DFT results

H3Ni2Ta2 in Cm, No. 8 was studied in r2SCAN, where its volume per atom equals 9.3 Å³/atom.
Within r2SCAN, HfRhSb in P6_3mc, No. 186 is found to have a volume per atom of 19.6 Å³/atom.
Within r2SCAN, MoPdPt in Imm2, No. 44 is found to have a volume per atom of 14.9 Å³/atom.
Within r2SCAN+rVV10, BaCu2Sr in R3m, No. 160 is found to have a volume per atom of 32.6 Å³/atom.
Within r2SCAN, CaGaMg in P-62m, No. 189 is found to have a volume per atom of 24.2 Å³/atom.
tetragonal YLF was studied in r2SCAN, where its volume per atom equals 11.9 Å³/atom. Measurements on it find a volume of 11.93 Å³/atom (diffraction).
InKS2 in R-3m, No. 166 was studied in r2SCAN, where its volume per atom equals 24.0 Å³/atom. In the lab, InKS2 (C2/c) shows a volume of 27.91 Å³/atom (diffraction).
Within r2SCAN, Li2PdSb in P6_3/mmc, No. 194 is found to have a volume per atom of 19.0 Å³/atom.